Computed values

Compound; Symmetry; Functional; Remark; Result; experiment
monoclinic gallium monotelluride; C2/m; r2SCAN+rVV10; -; volume 30.4 Å³ per atom; volume 29.94 Å³/atom (diffraction)
germanium in copper at +1.5 GPa and 465 °C; -; GGA-PBEsol; positive pressure is hydrostatic tension; "solute-vacancy binding energy 0.227 eV; exchange barrier 0.524 eV"; -
B2 LuRh; -; GGA-PBE; -; formation energy -0.93 eV per atom; -
ordered Ge0.125Si0.875C; Pm; r²SCAN; -; "density 3.60 g/cm³; cohesive energy 6.30 eV/atom"; -
ZrIrAl5; P4/mmm; r²SCAN; -; formation energy -0.69 eV per atom; -
LaMgPt(10-10) surface; P-62m; r²SCAN; -; surface energy 1.04 J/m²; -
NbRe47; P-62m; r²SCAN; -; net magnetic moment 0.00 μB per atom; -
boron fluoride oxide; Pca21; r²SCAN; -; "density 2.65 g/cm³; energy above competing phases -16 meV/atom; cohesive energy 6.06 eV/atom"; -